First-principles data

crystal  space group  system  method  remark  calculated bandgap energy [eV]  observed
Sn8CuAu  C222, no. 21  strained +1.5% in shear between [100] and [001]  PBEsol+SOC  -  0.0  -
MoTiO4F2  Pmmm, no. 47  P = 2 GPa  GGA-PBE  -  0.0  -
LaAlO3  Imma  at 9 GPa  DFT-LDA  -  3.7  LaAlO3 (R-3c) at ambient pressure: band gap 5.6 eV (single crystal, optical measurement)
Hf3CaBa2O9  P-3m1, no. 164  -  DFT-LDA  -  3.4  -
PbSi4C5  R3m, no. 160  uniaxial [0001] strain of +1%  PBE+D3  -  0.0  -
Ca2NBr  R-3m, no. 166  -  HSE06@PBE  -  3.7  -
CdHgSe2  P3m1  -4.5% biaxial strain in the (11-20) plane  PBE+D3  doubtful: the gap is so narrow that the bands may be crossed or inverted  0.1  -
SnGeSeTe  Pm, no. 6  P = 1 GPa  DFT-LDA  doubtful: the gap is so narrow that the bands may be crossed or inverted  0.1  -
Cd5S2SeTe2  I-4m2  -  DFT-LDA  -  0.5  -
GaAl2  P-3m1  -1.2% biaxial strain in the (0001) plane  BLYP  -  0.0  -
zinc blende SnC  -  -  RPBE  -  0.5  -
CsCl-type OsHf  -  (111) plane strained biaxially by -1%  GGA-PBE  -  0.0  -